When the (110) surface of Fe5Pt4Ni [Pmmm] (4.3 Å film) is calculated with GGA-PBEsol, the surface energy γ is 2.12 J/m².
When a gallium atom occupying a germanium lattice site (Ga$_{\mathrm{Ge}}$) (3-fold site) in monoclinic Co$_2$Ge$_4$Hf$_3$ [C2/m, #12] (1 out of 16) is calculated with HSE12 (remark: doubtful: the cells may be in different spin or electronic states, so their differences needn't come from the stated change), the density of states within about 0.4 eV of the Fermi energy is 0.260 states/eV per atom and the total spin magnetic moment of the cell is 12.84 Bohr magnetons.
When tetragonal AsBi$_3$Mg$_4$Rb$_4$ [I4mm, #107] is calculated with r²SCAN, the average volume per atom is 34.3 Å³/atom.
We ran HISS on monoclinic N$_2$S$_2$SeY$_4$ [C2/m, #12] and found that its effective mass of electrons is 0.93 m_0.
When the (10-10) surface of Ca2RhZn3 [P63/mmc] (4.6 Å film) is calculated with r2SCAN+SOC, the calculated band gap is 0.00 eV.
When P substituting for N in Hf3AuN [R-3m] (1 in 7) is calculated with LDA (remark: doubtful: it includes the strain energy of another functional's geometry), the energy of substitution is 5.33 eV.
When Mn substituting for Cr in HCrO2 [Pc] (1 in 12) is calculated with HSE, the calculated energy gap between occupied and unoccupied states is 2.596 eV, the total spin magnetic moment of the cell is 1 Bohr magnetons and the largest atomic spin magnetic moment is 3.467 Bohr magnetons.
We ran rVV10 on an indium atom occupying a vanadium lattice site (In$_{\mathrm{V}}$) in 1T-vanadium diselenide [P$\bar{3}$m1, #164] (1 out of 9) (remark: doubtful) and found that its total spin magnetic moment of the cell is 0.000 Bohr magnetons and its largest atomic spin magnetic moment is 0.000 Bohr magnetons.
When the neutral potassium vacancy (V$_{\mathrm{K}}$) in orthorhombic CuK$_2$N$_6$O$_{12}$Pb [Fmmm, #69] (44 atoms per supercell, pure elements as reference) is calculated with HSE (remark: doubtful: it includes the strain energy of another functional's geometry), the ΔE$_f$ is 4.02 eV.
When a bismuth atom occupying a sulfur lattice site (Bi$_{\mathrm{S}}$) in tetragonal CuInMg$_2$S$_4$ [I$\bar{4}$2m, #121] (1 out of 16) is calculated with MS1, the calculated width of the largest electronic gap close to E$_F$ is 0.766 eV and the calculated energy gap between occupied and unoccupied states is 0.000 eV.
We ran optB88-vdW on a (110) film of Ag$_5$La$_4$Sr (ca. 8 Å thick, outermost silver exchanged for gold) and found that its density of states within about 0.2 eV of the Fermi energy is 0.966 states/eV per atom.
When the neutral tellurium vacancy (V$_{\mathrm{Te}}$) (site 2 of 2) in trigonal ordered MoS$_{0.25}$Se$_{1.25}$Te$_{0.5}$ [P3m1, #156] (36 atoms per supercell, pure elements as reference) is calculated with LDA (remark: doubtful: it includes the strain energy of another functional's geometry), the ΔE$_f$ is 2.47 eV.
We ran OFR2 on the neutral palladium vacancy (V$_{\mathrm{Pd}}$) in tetragonal PdRu$_3$Sc$_4$ [P4/mmm, #123] (supercell of 32 atoms) and found that its density of states within about 0.4 eV of the Fermi energy is 0.626 states/eV per atom.
When a (100)-oriented orthorhombic Pb$_4$Se$_2$SnTe$_3$ surface [Imm2, #44] (thickness t = 8.9 Å) is calculated with HSE12s, the EA is 3.71 eV.
We ran r2SCAN+rVV10 on the neutral tellurium vacancy (V$_{\mathrm{Te}}$) in rhombohedral Cl$_3$RhTe$_6$ [R$\bar{3}$c, #167] (40 atoms per supercell, pure elements as reference) and found that its ΔE$_f$ is 1.28 eV.
We ran LDA on a (10$\bar{1}$0)-oriented trigonal AgBi$_2$Ni surface [P$\bar{3}$m1, #164] (thickness t = 11.1 Å) and found that its density of states within about 0.2 eV of the Fermi energy is 0.490 states/eV per atom.
We ran HSE on monoclinic BrCl$_3$CsH$_2$Rb [C2, #5] and found that its compression modulus is 10 GPa.
When Bi2Se3O10 [C2/c] is calculated with MS1 (remark: doubtful: it includes the strain energy of another functional's geometry), the heat of formation is -0.97 eV per atom.
We ran HISS on tetragonal Al$_4$BaZn$_3$ [P4/mmm, #123] (remark: doubtful) and found that its density of states within about 0.4 eV of the Fermi energy is 0.268 states/eV per atom.
When rhombohedral LuOBr (lutetium oxybromide) [R$\bar{3}$m, #166] is calculated with PET-OMAD-S+D3(BJ) (machine-learned potential), the average volume per atom is 18.6 Å³/atom. Measurements on LuOBr (P4/nmm) find a volume of 19.73 Å³/atom (293 K, diffraction).
We ran PET-OMAD-S+D3(BJ) (machine-learned potential) on monoclinic Ga$_6$SSe$_3$Te$_2$ [Cm, #8] and found that its G$_{VRH}$ is 20.34 GPa, its VRH Young's modulus is 50.81 GPa and its Voigt-Reuss-Hill Poisson ratio ν$_{VRH}$ is 0.249.
We ran TM on a (100)-oriented tetragonal AlGaPt$_2$Sr surface [I$\bar{4}$m2, #119] (thickness t = 8.4 Å) (remark: doubtful: it includes the strain energy of another functional's geometry) and found that its surface energy γ is 1.29 J/m².
We ran LDA on a (001)-oriented A15 chromium surface (thickness t = 6.2 Å) and found that its WF is 5.01 eV. Experiment gives Cr (Im-3m) a work function of 4.5 eV (in vacuum).
We ran r2SCAN+rVV10 on Ba6PtS5 [C2/m] and found that its average volume per atom is 32.5 Å³/atom.
When a magnesium atom occupying a cobalt lattice site (Mg$_{\mathrm{Co}}$) in rhombohedral Ca$_3$CoO$_6$Sc [R$\bar{3}$c, #167] (1 out of 4) is calculated with r²SCAN (remark: doubtful), the energy of substitution is 2.03 eV.
We ran MVS on WRu2Si [P4/mmm] and found that its density of states within about 0.2 eV of the Fermi energy is 0.525 states/eV per atom and its average Fermi velocity is 5.679 10⁵ m/s.
We ran r2SCAN+rVV10 on neutral interstitial palladium (Pd$_{\mathrm{i}}$) in tetragonal CaPd$_5$Si$_2$Y [P4/mmm, #123] (36 atoms per supercell, pure elements as reference) and found that its ΔE$_f$ is 1.80 eV.
We ran GAM on a (100)-oriented tetragonal AgAsIn$_2$Se$_2$ surface [I$\bar{4}$m2, #119] (thickness t = 6.4 Å) and found that its surface energy γ is 0.39 J/m².
When orthorhombic HfMoSi$_2$Zr [Cmmm, #65] is calculated with r²SCAN, the heat of formation is -0.83 eV per atom.
We ran LDA on the neutral tellurium vacancy (V$_{\mathrm{Te}}$) (next to 1 Bi, 3 In and 2 Sb) in monoclinic BiIn$_2$SbTe$_4$ [P2/m, #10] (supercell of 32 atoms) and found that its calculated energy gap between occupied and unoccupied states is 0.000 eV.
We ran HSE on a (11$\bar{2}$0)-oriented trigonal AlGa$_2$Ni$_2$ surface [P$\bar{3}$m1, #164] (thickness t = 8.0 Å) (remark: doubtful: it includes the strain energy of another functional's geometry) and found that its surface energy γ is 1.59 J/m².
We ran PET-MAD-S 1.6 (machine-learned potential) on the neutral tin vacancy (V$_{\mathrm{Sn}}$) (site 2 of 4) in triclinic Ge$_5$Sn$_2$ [P1, #1] (28-site supercell, μ_Sn at the Sn-rich limit) and found that its ΔE$_f$ is 2.37 eV.